Simulation summary

A neutral Cu vacancy in CuI2O6 (P21/m) (36-atom cell) was studied in r²SCAN+D3(BJ), where its average displacement of first-nearest-neighbor atoms away from the defect site equals 0.128 Å and its maximum host-atom displacement equals 0.270 Å.
Within HSE06, V2PdAgS4 (P-3m1) is found to have a calculated band-gap energy of 0.0 eV.
Within LDA, Cu3Ni2Ti (R3m) is found to have an E_form of -0.1 eV/atom.
The point defect Ga(Zn) (site 1 of 2) in ordered Cd0.2Zn0.8O (I-4m2) (substitution level 1/20) was studied in r2SCAN, where its substitutional energy equals -0.8 eV.
the Co4Fe(10-11) surface (P-3m1) (t_film = 8.5 Å) was studied in BEEF-vdW, where its magnetic moment equals 1.9 μ_B/atom.
Within HSE06, the (110) surface of SrSnO3 (Cmcm) (12.2 Å film) is found to have an IP of 5.7 eV. Experiment gives SrSnO3 (Pnma) an ionisation energy of 8.024 eV (film, 11 nm, in situ UPS).
Within r²SCAN+D3(BJ), ordered In0.75Ga0.25Se (Cm) is found to have a length of lattice vector a of 34.21 Å, a lattice parameter b of 3.948 Å, a lattice parameter c of 6.855 Å, a crystal density of 5.343 g/cm^3, an average nearest-neighbor distance ⟨dNN⟩ of 2.570 Å and a β (conventional cell) of 101.4 deg.
The point defect O(i) (q = 0) in Ag7Au3Sn (P3m1) (33 atoms per supercell, pure elements as reference) was studied in r2SCAN (remark: doubtful: a reported test of magnetic order or of stability may not show what is said of it), where its ΔEf equals -0.7 eV.
The (10-11) surface of Ir4Rh (R-3m) (9.3 Å film) was studied in PBEsol, where its surface formation energy equals 3.2 J/m2.
Within r²SCAN+rVV10, the point defect P(Se) (5-fold site) in Fe2KRbSe4 (C2) (substitution level 1/16) is found to have a substitutional energy of 1.9 eV.
W substituting for Cr in CrFeIr2 (Pmm2) (1 in 8) was studied in r2SCAN (remark: doubtful: the cells may be in different spin or electronic states, so their differences needn't come from the stated change), where its substitutional energy equals -6.2 eV.
The point defect Cu(i) (q = 0) in Cl6KMnSb (P312) (cell size N_atoms = 27) was studied in PBEsol, where its total magnetic moment per cell equals 14 Bohr magnetons and its largest local magnetic moment (spin contribution) equals 4.374 Bohr magnetons.
GeBi2Sb2Te7 (P-3m1) was studied in TPSS, where its calculated max. energy gap near EF equals 0.273 eV and its calculated energy separation between the highest filled and lowest empty states equals 0.273 eV.
Within r2SCAN, F4FeMg (C2/c) is found to have a length of lattice vector a of 6.850 Å, a lattice parameter b of 10.85 Å and a lattice parameter c of 4.913 Å.
Within PBEsol+DMFT, CoNb6Rh (Pm-3) is found to have a largest lasting magnetic moment of any d shell in the paramagnetic regime of 0.329 Bohr magnetons, a largest instantaneous d-shell moment m_inst of 1.735 Bohr magnetons and a quasiparticle mass enhancement factor m*/mb of 1.245.
Within rVV10, AlF2GaS2 (Pm) is found to have a harmonic mean of the directional hole effective masses of 1.858 m_e and a mixing enthalpy with respect to P3m1 GaSF and P3m1 AlSF of 1.042 meV per atom.
Within HISS, the point defect v(Sr) (q = 0) in BiPd2Sr (R-3m) (cell size N_atoms = 32) is found to have a density of states within about 0.4 eV of the Fermi energy of 0.387 states/eV per atom.
Cd3ZnS2Se2 (Cmm2) was studied in r2SCAN, where its length of lattice vector a equals 8.291 Å, its lattice parameter b equals 8.353 Å and its lattice parameter c equals 5.881 Å.
Within r2SCAN, the (100) surface of Hg3Zn2Te5 (Imm2) (6.7 Å film) is found to have a conduction band minimum below the vacuum level of 3.9 eV.
HfPtS4 (C2/m) was studied in PET-MAD-S 1.6+D3(BJ) (machine-learned potential), where its lowest optical-branch frequency at the BZ center (negative for an imaginary mode) equals 37.24 cm-1.
the MoSi2-type AlAu2(1 0 0) surface (t_film = 11.7 Å) was studied in HISS, where its WF equals 4.6 eV.
Within LDA, the Fe2IrZr3(1 1 0) surface (P4/mmm) (t_film = 6.8 Å) is found to have a WF of 3.7 eV.
Cu3BiSe4 (Pmn21) was studied in HSE06, where its calculated band-gap energy equals 0.0 eV.
Within HSE06, Ge4S2SeTe (R3m) is found to have a calculated band-gap energy of 0.6 eV.
Within r2SCAN, LiAg4Zn4 (I4/mmm) is found to have a length of lattice vector a of 8.231 Å, a lattice parameter c of 4.072 Å, a crystal density of 8.425 g/cm^3, an average nearest-neighbor distance ⟨dNN⟩ of 2.674 Å and an avg. distance from Ag to its 12 NNs of 2.820 Å.
Within r2SCAN, NbO6Sr2Ta (Fm-3m) (remark: doubtful: two programs disagree under PBEsol) is found to have a reflectivity R(λ = 589 nm) of 41.97 %, a refractive index n (λ = 589 nm) of 0.364, an imaginary part of the refractive index at 589 nm of 0.805 and an imaginary part of the refractive index at 193 nm of 0.861.
the AuPt3Zn4(1 1 0) surface (P4/mmm) (t_film = 10.1 Å) was studied in r²SCAN+SOC, where its WF equals 4.8 eV.
The point defect N(C) (q = 0) in C2CuNZr4 (R-3m) (cell size N_atoms = 32) was studied in PBEsol (remark: doubtful: the cells may differ in a second way, such as a distortion that only some of them made, so their differences needn't come from the stated change), where its density of states within about 0.4 eV of the Fermi energy equals 0.489 states/eV per atom.
Cs2CuI6Mn (I4/mmm) was studied in PBEsol (remark: doubtful: the gap is so narrow that the bands may be inverted), where its harmonic mean of the directional hole effective masses equals 0.275 m_e.
Within r2SCAN, the O2Sc4Sn3Y2(1 0 1) surface (I4/mmm) (t_film = 12.8 Å) is found to have an average nearest-neighbor distance ⟨dNN⟩ of 2.448 Å, a geometric slab thickness excluding atomic radii of 12.11 Å and a minimum interatomic distance of 2.169 Å.
Within SevenNet-0 (machine-learned potential), the AlCo5(10-10) surface (P-62m) (t_film = 14.9 Å) is found to have a surface formation energy of 2.2 J/m2.
Within r2SCAN, a neutral Zr-on-In antisite in Zr7In (Fm-3m) (32-atom cell) is found to have an average displacement of first-nearest-neighbor atoms away from the defect site of 0.032 Å and a maximum host-atom displacement of 0.032 Å.